DFT results

compound; space group; system; functional; remark; result; experimental value
Nb₆AlSb; Pm3̄, cubic; -; LDA+SOC; -; density of electronic states g(E) within roughly 0.2 eV on either side of the Fermi level 1.384 states/eV per atom; -
1T-VTe2; P-3m1; -; LDA (VWN); -; "density of electronic states g(E) within roughly 0.2 eV on either side of the Fermi level 0.902 states/eV per atom; average vF 2.878 10⁵ m/s; largest single-site spin moment (m_max) 0.001 Bohr magnetons"; -
beta-LiAl; Fd-3m; -; LDA (VWN); -; "density of electronic states g(E) within roughly 0.2 eV on either side of the Fermi level 0.177 states/eV per atom; average vF 5.478 10⁵ m/s"; -
WTiO₄; Cmmm, orthorhombic; +4.5% [100] uniaxial strain; GGA-PBE; -; "density of electronic states g(E) within roughly 0.2 eV on either side of the Fermi level 0.648 states/eV per atom; strain energy per atom 31.31 meV/atom; uniaxial normal stress (compression negative) 19.89 GPa"; -
Ti₂Au₃In₃; Amm2, orthorhombic; in the Hf₂Au₃In₃ lattice; GGA-PBE; -; density of electronic states g(E) within roughly 0.2 eV on either side of the Fermi level 0.680 states/eV per atom; -
AgCuAl; P3m1, trigonal; pressure: 9 GPa; PBEsol+SOC; -; "density of electronic states g(E) within roughly 0.2 eV on either side of the Fermi level 0.287 states/eV per atom; average vF 9.166 10⁵ m/s"; -
Hf3TaS3Se5; -; sheet, +1% biaxial strain in its plane; LDA; -; "density of electronic states g(E) within roughly 0.2 eV on either side of the Fermi level 0.297 states/eV per atom; strain energy per atom 1.879 meV/atom; mean in-plane stress (σxx + σyy)/2 (negative in compression) 0.943 N/m"; -
PbHfCSn; R3m, rhombohedral; -; r2SCAN+rVV10; -; density of electronic states g(E) within roughly 0.2 eV on either side of the Fermi level 0.249 states/eV per atom; -
CdAg; Pm-3m; on the lattice of MgAg; vdW-DF-C09; -; "density of electronic states g(E) within roughly 0.2 eV on either side of the Fermi level 0.242 states/eV per atom; average vF 14.92 10⁵ m/s; polycrystalline shear modulus in the Voigt-Reuss-Hill approximation 29.35 GPa; Young's modulus (Voigt–Reuss–Hill average) 81.12 GPa; second-order elastic constant C11 121.8 GPa; second-order elastic constant C12 111.0 GPa"; -
MnPtNi₂; Pmm2, orthorhombic; under biaxial strain of +1% in the (001) plane; LDA; -; "density of electronic states g(E) within roughly 0.2 eV on either side of the Fermi level 1.234 states/eV per atom; average vF 2.203 10⁵ m/s; spin polarisation near the Fermi level 0.80 %; largest single-site spin moment (m_max) 3.399 Bohr magnetons"; -
LaCoO₃; Imma, orthorhombic; under biaxial strain of -4.5% in the (010) plane; WC; -; "density of electronic states g(E) within roughly 0.2 eV on either side of the Fermi level 0.486 states/eV per atom; spin polarisation near the Fermi level -42.12 %; largest single-site spin moment (m_max) 0.760 Bohr magnetons"; -
HfZrTi2Si4; Pm; +3% biaxial strain in the (010) plane, other dimensions held; GGA-PBEsol; -; "density of electronic states g(E) within roughly 0.2 eV on either side of the Fermi level 0.332 states/eV per atom; strain energy per atom 29.23 meV/atom; average in-plane stress (σxx + σyy)/2 (tensile > 0) 9.353 GPa"; -
TaMoS₂Se₂; P3m1, trigonal; -; r2SCAN+rVV10; -; density of electronic states g(E) within roughly 0.2 eV on either side of the Fermi level 0.413 states/eV per atom; -
Ga2Ge2Te5; P-3m1; on the lattice of Sc2Ge2Te5; r2SCAN+SOC; -; density of electronic states g(E) within roughly 0.2 eV on either side of the Fermi level 0.404 states/eV per atom; -
Ni; -; -; LDA; -; "density of electronic states g(E) within roughly 0.2 eV on either side of the Fermi level 1.608 states/eV per atom; average vF 2.931 10⁵ m/s; spin polarisation near the Fermi level -78.69 %; polycrystalline shear modulus in the Voigt-Reuss-Hill approximation 115.1 GPa; Young's modulus (Voigt–Reuss–Hill average) 300.2 GPa; second-order elastic constant C11 350.1 GPa"; shear modulus = 77 GPa, Young's modulus = 207 GPa (bulk), C11 = 250 GPa (298 K)
hcp Ru; P63/mmc; +0.75% biaxial strain in the (0001) plane; GGA-PBEsol; -; "density of electronic states g(E) within roughly 0.2 eV on either side of the Fermi level 0.775 states/eV per atom; average vF 6.899 10⁵ m/s; strain energy per atom 2.773 meV/atom; average in-plane stress (σxx + σyy)/2 (tensile > 0) 5.075 GPa"; -
In₂CuSn; C2/m, monoclinic; pressure: 1 GPa; PBEsol+D3(BJ); -; "density of electronic states g(E) within roughly 0.2 eV on either side of the Fermi level 0.377 states/eV per atom; average vF 11.43 10⁵ m/s"; -
CoAuSi₂; Pmn2₁, orthorhombic; -; GGA-PBE; -; density of electronic states g(E) within roughly 0.2 eV on either side of the Fermi level 0.351 states/eV per atom; -
ThCd₂; P6/mmm, hexagonal; -; LDA; doubtful; "density of electronic states g(E) within roughly 0.2 eV on either side of the Fermi level 0.823 states/eV per atom; average vF 4.445 10⁵ m/s"; -
ZnSbAsO; P4/nmm, tetragonal; pressure: 6 GPa; LAK; -; density of electronic states g(E) within roughly 0.2 eV on either side of the Fermi level 0.059 states/eV per atom; -
Mn₃Ni₃Sn₂; Pm, monoclinic; -1.2% [100] uniaxial strain; r²SCAN; -; "density of electronic states g(E) within roughly 0.2 eV on either side of the Fermi level 0.515 states/eV per atom; spin polarisation near the Fermi level -9.18 %; largest single-site spin moment (m_max) 3.758 Bohr magnetons"; -
α-MnS; Fm-3m; -2.4% biaxial strain in the (001) plane; revPBE; not the ground state; "density of electronic states g(E) within roughly 0.2 eV on either side of the Fermi level 0.519 states/eV per atom; average vF 5.603 10⁵ m/s; spin polarisation near the Fermi level -6.82 %; largest single-site spin moment (m_max) 4.071 Bohr magnetons"; unstrained MnS (α, Fm-3m): ordered moment = 5 μB (for Mn, 4.2 K)
SnGe; Fm3̄m, cubic; -; GGA-PBE; -; density of electronic states g(E) within roughly 0.2 eV on either side of the Fermi level 0.551 states/eV per atom; -
TiS; Fm3̄m, cubic; -; r²SCAN; -; "density of electronic states g(E) within roughly 0.2 eV on either side of the Fermi level 0.989 states/eV per atom; average vF 5.511 10⁵ m/s"; -
Ni₆BSi₂; P6̄2m, hexagonal; -; GGA-PBE; -; density of electronic states g(E) within roughly 0.2 eV on either side of the Fermi level 0.449 states/eV per atom; -
HgZrH₆; R3̄m, rhombohedral; -; GGA-PBE; -; density of electronic states g(E) within roughly 0.2 eV on either side of the Fermi level 0.204 states/eV per atom; -
YNiO₃; R3̄c, rhombohedral; -; LDA; -; "density of electronic states g(E) within roughly 0.2 eV on either side of the Fermi level 0.405 states/eV per atom; largest single-site spin moment (m_max) 0.000 Bohr magnetons"; YNiO3 (monoclinic distorted perovskite, insulating state, P21/c): ordered moment = 0.7 μB (powder, for Ni)
Eu₂TeSe; R3̄m, rhombohedral; -; r2SCAN+rVV10; doubtful; "density of electronic states g(E) within roughly 0.2 eV on either side of the Fermi level 0.487 states/eV per atom; spin polarisation near the Fermi level 89.15 %"; -
Hf₄ZrN₅; R3̄m, rhombohedral; pressure: 3 GPa; rev-vdW-DF2; -; density of electronic states g(E) within roughly 0.2 eV on either side of the Fermi level 0.295 states/eV per atom; -
SnZnO₂; R3̄m, rhombohedral; pressure: 12 GPa; PBE+U; -; density of electronic states g(E) within roughly 0.2 eV on either side of the Fermi level 0.128 states/eV per atom; -
L12 YPt₃; -; -; GGA-PBEsol; -; "density of electronic states g(E) within roughly 0.2 eV on either side of the Fermi level 0.665 states/eV per atom; average vF 4.133 10⁵ m/s; polycrystalline shear modulus in the Voigt-Reuss-Hill approximation 86.54 GPa; Young's modulus (Voigt–Reuss–Hill average) 226.5 GPa; second-order elastic constant C11 281.7 GPa; second-order elastic constant C12 155.1 GPa"; -
TiRu2Ag; Fm-3m; -; GGA-PBE; -; "density of electronic states g(E) within roughly 0.2 eV on either side of the Fermi level 1.034 states/eV per atom; average vF 3.094 10⁵ m/s"; -